Computed values

We ran r2SCAN on GaIBr4Cl4 (C2, #5) and found that its principal component of the electric field gradient at the iodine nucleus is 203.44 10²¹ V/m², its ηQ(I) is 0.01 and its ¹²⁷I NQR frequency ν2 (±3/2 ↔ ±5/2) is 1015.3 MHz.

When ordered Hf0.5Zr0.5O2 (P21, #4) is calculated with r2SCAN, the εs is 23.6. Experimentally, Hf0.5Zr0.5O2 (ferroelectric orthorhombic, Pca21) has a static permittivity of 40 (film, 10 nm, C-V measurement).

When MgSiF6 (Imma, #74) is calculated with r2SCAN+rVV10, the ΔEf is -3.53 eV/atom.

When NaSrP (P4/nmm, #129) is calculated with r2SCAN, the εs is 16.0.

When LaIrP (I41md, #109) is calculated with PBEsol with the coupling to phonons, the electronic heat capacity coefficient γel is 7.23 mJ/(mol K²).

We ran HSE06 on Na2Ag2Br3Cl (P4/mmm, #123) and found that its calculated energy gap is 2.32 eV.

When RaAg2GeSe4 (I222, #23) is calculated with HSE06, the calculated minimum direct band gap is 1.10 eV.

We ran PBEsol on LaSn2 (Cmmm) and found that its cell volume per atom is 27.8 Å3/atom.

We ran r2SCAN+rVV10 on BiSbCl4 (P1) and found that its mass density is 4.50 g/cm3 and its cohesion energy is 2.70 eV/atom.

We ran HSE06 on ThSnI6 (P-31c) and found that its calculated energy gap is 2.34 eV.

When Ti2CH (R-3m, #166) is calculated with r2SCAN, the ΔEf is -0.77 eV/atom.

We ran rev-vdW-DF2 on NaSnP (P63mc) and found that its mass density is 3.64 g/cm3 and its energy relative to competing phases is 30 meV per atom.

When NiPtAl2 (Fm-3m) is calculated with phonons alone in PBEsol, at 300 K, the 300 K mean free path of conduction electrons is 12.8 nm.

When PbGe2Se3 (Cmc21, #36) is calculated with r2SCAN+rVV10, the calculated energy gap is 0.99 eV.

When LiZnVO4 (R3, #146) is calculated with r2SCAN, the ΔEf is -2.33 eV/atom.

We ran anisotropic Eliashberg theory in PBEsol on Heusler Au2ZrIn (Fm-3m) and found that its critical temperature within the anisotropic Migdal–Eliashberg formalism is 0.5 K.

When WOBr3 (Immm, #71) is calculated with HSE06, the calculated minimum direct band gap is 1.29 eV.

When AuI (I41/amd, #141) is calculated with r2SCAN+D4, the lightest principal electron mass is 0.21 m_e, the electron effective mass in the heaviest direction is 0.28 m_e, the electron effective mass for density of states calculations is 0.25 m_e, the CB to CB+1 separation ΔE at the CBM k-point is 0.54 eV, the minimum energy separation to the next conduction band for states near the CBM is 0.44 eV and the smallest principal effective mass of holes is 0.83 m_e.

We ran r2SCAN, of the electrons alone, at long wavelengths on Sb2Se2S (P21/m, #11) and found that its optical refractive index is 3.327 and its optical birefringence is 0.894.

We ran r2SCAN on SrGaSiH (P3m1, #156) and found that its mass density is 4.14 g/cm3 and its energy relative to competing phases is -20 meV per atom.

We ran r2SCAN+rVV10 on InOBr (Pmmn, #59) and found that its average electron effective mass is 0.29 m_e.

When YPd2In (P63/mmc, #194) is calculated with r2SCAN, for the best-conducting or the mean polarisation (remark: above a zero of ε1 at 2.60 eV that is too damped to count), the energy of the first plasmon for the polarisation of highest conductivity or averaged over polarisations is 11.86 eV.

We ran r2SCAN on LiCa2YO4 (Fmm2, #42) and found that its ΔEf is -3.16 eV/atom.

We ran PBEsol on L12 Pd3Au and found that its calculated energy gap is 0.00 eV.